First-principles data

In the lab, SiO2 (P42/mnm) at ambient pressure shows an optical gap of 8.75 eV (single crystal, 290 K, optical absorption threshold). HSE06@PBE gives stishovite (SiO2) (at 8 gigapascals) a computed electronic band gap of 7.89 eV.
Experimentally, unstrained SrTiO3 (perovskite, Pm-3m) has a band gap of 3.25 eV (ellipsometry). PBE0 predicts that cubic SrTiO3 (space group #221) (+2% isotropic strain within the (110) plane) has a computed electronic band gap of 3.81 eV.
r²SCAN+rVV10 predicts that Ge3C2 (space group Imm2) (at 16 GPa) has a computed electronic band gap of 0.00 eV.
As measured, MgO (rock salt, Fm-3m) has a band gap of 7.83 eV. WC predicts that zinc-blende MgO has a computed electronic band gap of 3.49 eV.
HSE06+D3(BJ) gives orthorhombic Ge3SiO8 (space group #47) a computed electronic band gap of 4.35 eV.
DFT (PBEsol) predicts that ReWS4 (space group P-3m1) has a computed electronic band gap of 0.00 eV.
Experimentally, unstrained Y2O3 (Ia-3) has a band gap of 5.6 eV (approximate). DFT (PBEsol) gives A-type Y2O3 (+1% isotropic strain within the (11-20) plane) a computed electronic band gap of 4.12 eV.
HSE06@PBE gives trigonal SnCSi2O8 (space group #156) (at 6 gigapascals) a computed electronic band gap of 5.11 eV.